First-principles data

When Cs$_3$H$_2$F in Immm, No. 71 is calculated with r²SCAN, the V/N is 30.2 Å^3/atom. We ran r2SCAN+rVV10 on Ti$_2$Ru$_4$RhAl$_3$ in P4mm, No. 99 and found that its V/N is 13.7 Å^3/atom. We ran GFN1-xTB (tight binding) on ordered Ga$_{0.4}$Al$_{0.6}$P$_{0.6}$As$_{0.4}$ in R3m, No. 160 (under biaxial strain of -1% in the (0001) plane) and found that its V/N is 21.7 Å^3/atom. When Ag$_4$In in I4/m, No. 87 is calculated with r²SCAN, the V/N is 18.1 Å^3/atom. When ordered InAs$_{0.25}$P$_{0.25}$Sb$_{0.5}$ in I-4, No. 82 (ε_[001] = +2%, uniaxial) is calculated with LDA, the V/N is 29.8 Å^3/atom. When SnPtS$_2$SeTe in Cm, No. 8 is calculated with r2SCAN+D3(BJ), the V/N is 23.4 Å^3/atom. We ran PET-OMat-S (machine-learned potential) on Al$_7$P$_2$As$_2$Sb$_3$ in R3m, No. 160 and found that its V/N is 25.4 Å^3/atom. When HfSiC$_2$ in Pmc2$_1$, No. 26 is calculated with PET-OMAD-S (machine-learned potential), the V/N is 12.5 Å^3/atom. We ran GGA-PBEsol on Ge$_3$C in P-6m2, No. 187 and found that its V/N is 17.3 Å^3/atom. We ran PBEsol+D3(BJ) on KGeO$_6$I in P312, No. 149 and found that its V/N is 14.3 Å^3/atom. We ran PET-OMat-S (machine-learned potential) on Ta$_3$B$_4$ in Immm, No. 71 and found that its V/N is 10.4 Å^3/atom. When it is measured, the volume is 10.30 Å³/atom (diffraction). When BeHg$_4$STe$_4$ in Imm2, No. 44 is calculated with GGA-PBEsol, the V/N is 29.7 Å^3/atom. When AlInPSb in Cm is calculated with GGA-PBEsol, the V/N is 26.7 Å^3/atom. When CdZn$_2$In$_2$O$_6$ in R3m, No. 160 is calculated with MACE-MPA-0 (machine-learned potential), the V/N is 14.0 Å^3/atom. We ran GGA-PBEsol on TaV$_2$MoO$_6$ in R3, No. 146 (at 2.5 GPa) (remark: doubtful: it relaxed to a cell whose proportions differ from the given one's by over 8%) and found that its V/N is 10.3 Å^3/atom. When CsKIn2Pb2 in P4mm is calculated with AM05, the V/N is 38.1 Å^3/atom.